First-principles data

HSE06 hybrid DFT run on KAsS2 [Cc] finished: theoretical bandgap energy = 2.73 eV
HSE06 hybrid DFT run on LiNbO3-type MgSnO3 finished: theoretical bandgap energy = 4.23 eV; vs expt.: MgSnO3 (phase not stated): optical gap = 3.38 eV (film, direct allowed, spray-deposited from 1:1 Mg:Sn solution, annealed at 500 C, Tauc plot)
HSE06 hybrid DFT run on KIO3 [R-3] finished: theoretical bandgap energy = 5.63 eV; vs expt.: KIO3 (P1): optical gap = 4.02 eV (single crystal, 298 K, optical absorption edge)
r2SCAN meta-GGA run on SrRh2Ge2 [I4/mmm] finished: theoretical bandgap energy = 0.00 eV
r2SCAN+rVV10 run on Si4O7S [R3m] finished: theoretical bandgap energy = 5.39 eV
r2SCAN+rVV10 run on Rb2TlBiO3 [P213] finished: theoretical bandgap energy = 2.17 eV
HSE06+D3 run on Lu2MgSe4 [R-3m] finished: theoretical bandgap energy = 2.62 eV
HSE06 hybrid DFT run on Li2GeO3 [Cmc21] finished: theoretical bandgap energy = 5.60 eV; vs expt.: optical gap = 6.0 eV